Within r2SCAN+rVV10, Hg2CdTe3 (space group Cmc21) is found to have a shear modulus of 13 GPa and a modulus of elasticity in tension of 35 GPa. In the lab, As4S (duranusite, Pmna) shows a density of 4.5 g/cm³ (calculated density). As4S (space group C2/c) was studied in DFT-r2SCAN, where its D_calc equals 4.44 g/cc, its energy relative to competing phases equals 98 meV/atom and its cohesive energy equals 2.86 eV/atom. Within DFT-r2SCAN, U3BiN (space group Pm-3m) is found to have a formation enthalpy of -0.57 eV/atom. As measured, BaFeO2F (6H hexagonal perovskite, P63/mmc) has an ordered moment of 3.32 μB (for Fe, 300 K, neutron powder diffraction). BaFeO2F (space group P4/mmm) was studied in DFT-r2SCAN, where its largest site-resolved magnetic moment equals 3.78 Bohr magnetons, its saturation magnetic polarisation Js equals 0.00 T and its energy of the lowest non-ferromagnetic order relative to the ferromagnetic state equals -184 meV per magnetic atom. Within DFT-r2SCAN, NaZnGa (space group Cmcm) is found to have a D_calc of 4.72 g/cc, a cohesive energy of 1.91 eV/atom and a D(EF) of 0.25 per eV per atom. KPb3BiO5 (space group P4/nmm) was studied in r2SCAN+rVV10, where its magnetic moment equals 0.00 μB per atom. Within DFT-HSE06, lanthanum zinc titanate (space group R-3) is found to have a magnetic moment of 0.00 μB per atom. HfTa2V6 (space group I4_1/amd) was studied in DFT-PBE, where its atomic volume equals 15.5 Å^3/atom. Within r2SCAN+U, LaFeRuO6 (space group P2_1/m) is found to have a magnetic moment of 0.00 μB per atom. FeCo2H2 (space group P63/mmc) was studied in DFT-PBE, where its largest site-resolved magnetic moment equals 2.01 Bohr magnetons, its saturation magnetic polarisation Js equals 1.57 T, its spin polarization ratio at the Fermi energy (absolute value) equals 45 % and its energy of the lowest non-ferromagnetic order relative to the ferromagnetic state equals 83 meV per magnetic atom. Tl2Ti(BO3)2 (space group R-3) (no spin) was studied in r2SCAN+rVV10, where its theoretical VBM–CBM gap equals 2.35 eV. Sb2SeS2 (space group Cm) was studied in r2SCAN+rVV10, where its formation enthalpy equals -0.23 eV/atom. Within r2SCAN+U, SrCaVO4 (space group I4mm) is found to have a theoretical Eg^dir of 0.99 eV. LiMn3O4 (space group Cmmm) was studied in r2SCAN+U, where its formation enthalpy equals -2.03 eV/atom. LiZnAlF6 (space group P-31c) was studied in DFT-PBE, where its formation enthalpy equals -2.99 eV/atom. BaSiB2O6 (space group P21) was studied in DFT-r2SCAN, where its magnetic moment equals 0.00 μB per atom. Within DFT-r2SCAN, KTaO2(TeO3) (space group C2/m) is found to have a formation enthalpy of -2.19 eV/atom. Experimentally, LiBO2 (P21/c) has an optical gap of 7.56 eV (vacuum-UV transmission cutoff) and a density of 2.18 g/cm³. Within r2SCANh, lithium metaborate (space group R-3m) is found to have a theoretical Eg^dir of 6.11 eV, a D_calc of 2.03 g/cc and an energy relative to competing phases of 270 meV/atom. Within DFT-PBE, LuIr2Ge (space group I4/mmm) (without spin polarization) is found to have an atomic volume of 18.6 Å^3/atom. Within r2SCAN+rVV10, CuFeSiO4 (space group I-4) is found to have a D_calc of 4.17 g/cc and a cohesive energy of 5.50 eV/atom. lithium tetraiodogallate (space group P2_1/c) was studied in r2SCAN+rVV10, where its D_calc equals 4.50 g/cc, its energy relative to competing phases equals -28 meV/atom and its cohesive energy equals 2.59 eV/atom. Within DFT-r2SCAN, EuMg2FeH8 (space group P-3m1) (remark: the magnetic order is undecided) is found to have a largest site-resolved magnetic moment of 6.73 Bohr magnetons, a saturation magnetic polarisation Js of 0.74 T and an energy of the lowest non-ferromagnetic order relative to the ferromagnetic state of 3 meV per magnetic atom. As measured, InSb (F-43m) has a formation enthalpy of -7.44 kcal/mol (298 K). Within DFT-r2SCAN, indium monoantimonide (space group P6_3/mmc) is found to have a formation enthalpy of -0.02 eV/atom. In the lab, KCoO2 (P4/nmm) shows a volume of 14.36 Å³/atom (diffraction). Within r2SCAN+U, KCoO2 (space group C2/c) is found to have an atomic volume of 16.6 Å^3/atom. NaIrPb (space group P4/nmm) was studied in DFT-r2SCAN, where its D_calc equals 10.17 g/cc, its energy relative to competing phases equals 131 meV/atom, its cohesive energy equals 3.72 eV/atom and its D(EF) equals 0.17 per eV per atom. NiTa4Te4 (space group P4/m) was studied in r2SCAN+rVV10, where its atomic volume equals 28.9 Å^3/atom. Within r2SCAN+rVV10, MoTcCl7 (space group C2/m) is found to have a D_calc of 3.44 g/cc, an energy relative to competing phases of 1 meV/atom and a cohesive energy of 3.56 eV/atom. As measured, MoTe2 (P63/mmc) has a smallest direct gap of 1.03 eV (room-temperature photoluminescence). MoTe2 (space group P31m) was studied in r2SCAN+D4, where its theoretical Eg^dir equals 0.60 eV. Within r2SCAN+rVV10, CuVBr4 (space group Cmcm) is found to have an atomic volume of 24.3 Å^3/atom. Cs2LiPdCl6 (space group P4/mmm) was studied in r2SCAN+rVV10, where its atomic volume equals 25.8 Å^3/atom. Within DFT-HSE06, Tl2HgSb2Te5 (space group P3m1) is found to have a theoretical VBM–CBM gap of 0.57 eV. Within PBEsol, harmonic, CsNa2Sb (space group Fm-3m) (element: Na) is found to have a lowest non-acoustic phonon frequency at Γ using the PBEsol functional (negative values denote imaginary modes) of 62 cm^-1, an ω_max(Γ) (PBEsol, no NAC) of 129 cm^-1, a PBEsol-calculated frequency of the lowest-lying cell-doubling phonon (negative for an unstable mode) of 24 cm^-1, a PBEsol frequency of the most unstable phonon mode (negative, or 0 if no mode is unstable) of 0 cm^-1, an upper edge of the PBEsol phonon spectrum of 160 cm^-1 and a centroid of the PBEsol phonon density of states of 89 cm^-1.